DFT results

SevenNet-0 (machine-learned potential) gives Si₃GeSn₂ (P3m1) a volume per atom of 26 Å^3/atom.
HSE06@PBE predicts that the LaYO₃ (101̄0) surface (R32) (t_film = 5.2 Å) has a theoretical energy gap of 3.7 eV.
When HoBi (Fm-3m) is measured, a = 6.229 Å (rock salt). GGA-PBEsol predicts that HoBi (Fm-3m) has a lattice parameter a of 6.280 angstrom, a theoretical density of 10.03 g/cc, an avg. NN distance r_NN of 3.140 angstrom and a shortest interatomic distance of 3.140 angstrom.
GGA-PBEsol predicts that the (001) surface of VCr2O6 (P42/mnm) (12.8 Å film) has an avg. NN distance r_NN of 1.837 angstrom, a vertical distance between the film's topmost and bottommost nuclei of 11.39 angstrom and a shortest interatomic distance of 1.780 angstrom.
As measured, ZnS (cubic, F-43m) has an electron affinity of 3.9 eV (298 K). HSE06@PBE predicts that the 4H-ZnS (112̄0) surface (P6₃mc) (t_film = 3.8 Å) has an EA of 3.0 eV.
GGA-PBEsol gives ordered Ta₀.₅Nb₀.₅PtS₀.₅Se₃.₅ (Pm) (remark: doubtful: it includes the strain energy of another functional's geometry) an E_f of -0.6 eV/atom.
GGA-PBE predicts that a freestanding sheet of ordered BiSbS₁.₅Te₁.₅ has a lattice parameter a of 4.173 angstrom, a unit-cell parameter b of 7.250 angstrom and a thickness t measured between outermost atomic centres of 7.407 angstrom.
DFT-LDA predicts that a neutral C vacancy defect (Vac_C) in beta-SiC (54-site supercell, μ_C at the C-rich limit) (remark: doubtful: it includes the strain energy of another functional's geometry) has a defect formation enthalpy ΔH_f of 4.4 eV.
Measurements on Sb2Se3 (Pnma) find an electron affinity of 4.15 eV. r2SCAN+D3(BJ) predicts that a freestanding sheet of antimonselite (Sb₂Se₃) (thickness 1 layer) has an EA of 4.3 eV.
DFT-LDA predicts that the ordered Hf₀.₅Zr₀.₅O₂ (010) surface (P2₁/m) (t_film = 5.4 Å) (remark: doubtful: it includes the strain energy of another functional's geometry) has a surface energy γ of 2.1 J/m2.
GGA-PBE gives Fe substituting for Co in IrCoCu2Al4 (Cmm2) (1 in 4) a ΔE_sub of 0.3 eV.
SevenNet-l3i5 (machine-learned potential) predicts that the CdZn₂SSe₂ (112̄0) surface (P3m1) (t_film = 6.0 Å) has a surface energy γ of 0.4 J/m2.